rhombohedral Na2FBr [R-3m], V_Na^0, 52-atom cell, μi = μi(pure element) by r2SCAN → defect formation enthalpy ΔHf 3.78 eV
monoclinic AlGa3N4 [Cm] by PBE → calculated E_gap 2.23 eV [measured: AlGa3N4 (alloy, P63mc): band gap = 3.95 eV (film, 106 nm, 300 K, spectroscopic ellipsometry)]
ScInN2, (010) film, about 8 Å thick ({110} on the underlying cubic axes), with Ga for the outermost Sc by r2SCAN → work function 4.96 eV
Si2SnGeO8 [Cmm2], neutral Si vacancy (site 2 of 2), 24-atom cell, from the pure elements by MACE-MPA-0 (machine-learned potential) → defect formation enthalpy ΔHf 13.07 eV